Calculated properties

Formula	Symmetry	System	Functional	Remark	Volume per atom [Å³/atom]	lab value
V2O3	R-3m	-	DFT-PBE	-	18.9	V2O3 (R-3c): volume = 9.91 Å³/atom (diffraction)
YNbCoAu	Amm2, no. 38	+0.75% uniaxial strain along [001]	DFT-r2SCAN	-	18.8	-
SnSi₇C₈	P3m1, no. 156	-	r2SCAN+D3(BJ)	-	10.9	-
HfVN₂	P4/mmm, no. 123	spins ferromagnetic	SCAN	doubtful	10.5	-
Pd₃Cd₄	C2/m, no. 12	-	PET-OMat-S (machine-learned potential)	-	21.2	-
Li₂NbBiO₆	R3, no. 146	-	DFT-PBE	-	12.5	-
InGaN₂	Cm, no. 8	-3% uniaxial strain along [001]	DFT-PBEsol	-	13.2	-
W2Mo2Se3Te5	Pm	-0.75% biaxial strain in the (001) plane	r2SCAN+D3(BJ)	-	23.9	-
CdHgZn₂S₄	P3m1, no. 156	+2% biaxial strain in the (0001) plane	DFT-r2SCAN	-	23.1	-
α-cristobalite SiO2	P41212	+1.2% biaxial strain in the (001) plane	DFT-PBE	-	15.8	unstrained SiO2 (P41212): volume = 14.11 Å³/atom (10 K, diffraction)
Ga₂PAs	P4̄m2, no. 115	-	PBE+D4	-	21.3	-
InSb₂Ga₃N₆	P31m, no. 157	-	DFT-PBEsol	-	14.3	-
ZnAl₂P₂I₂	C2, no. 5	C2 order with 50% unlike pairs	PET-MAD-S 1.6 (machine-learned potential)	-	27.3	-
GdYN₂	P6̄m2, no. 187	at 15 GPa	PET-OMat-S (machine-learned potential)	-	16.0	-
GaAl3O6	R-3	+2% uniaxial strain along [11-20]	PET-OMAD-S (machine-learned potential)	-	8.9	-
Ti₂IrNiSi₄	Pm, no. 6	-	DFT-PBEsol	-	13.5	-
orthorhombic BaTiO₃	-	+3% uniaxial strain along [010]	MACE-MPA-0 (machine-learned potential)	-	13.8	unstrained BaTiO3 (Amm2): volume = 12.85 Å³/atom (diffraction)
SnV₄Ge₅	Imm2, no. 44	-	PET-OMat-S (machine-learned potential)	-	17.8	-
Mn₂AuZn	P4/mmm, no. 123	-	DFT-PBE	not the ground state	15.4	-
NiPdSi₂	P2₁, no. 4	-	PET-OMat-S (machine-learned potential)	-	13.0	-
MgPbS2	R3m	-	DFT-PBE	-	28.8	-
AlGa₄PAs₄	Cm, no. 8	-	SevenNet-l3i5+D3(BJ) (machine-learned potential)	-	22.3	-
ReO3-type TiF₃	-	-	DFT-PBEsol	-	14.9	TiF3 (R-3c): volume = 14.53 Å³/atom (diffraction)
SiGa	F-43m	-	DFT-PBE	-	23.2	-
CrFeAs₂	P3̄m1, no. 164	+1.5% biaxial strain in the (0001) plane	MACE-MPA-0 (machine-learned potential)	doubtful: it relaxed to a cell whose proportions differ from the given one's by over 8%	15.2	-
Fe₃Co₂Pd₂	R3m, no. 160	-2.4% uniaxial strain along [0001]	DFT (LDA)	-	11.6	-
ScCo₃P₂	P6/mmm, no. 191	-	DFT-PBE	-	12.4	-
GaAl₂BN₄	Pm, no. 6	-	DFT-r2SCAN	-	9.5	-
Ta₂CN	P4/nmm, no. 129	-	WC	-	10.8	-
lonsdaleite (C)	P6₃/mmc, no. 194	+1% biaxial strain in the (0001) plane	LCBOP (force field)	-	5.8	unstrained C (P63/mmc): volume = 5.56 Å³/atom (diffraction)
BaPbZrNbO₆	Pmmm, no. 47	-	DFT-PBEsol	-	13.9	-
W₂MoTaSe₈	P3m1, no. 156	at 4 GPa	GFN1-xTB (tight binding)	-	17.8	-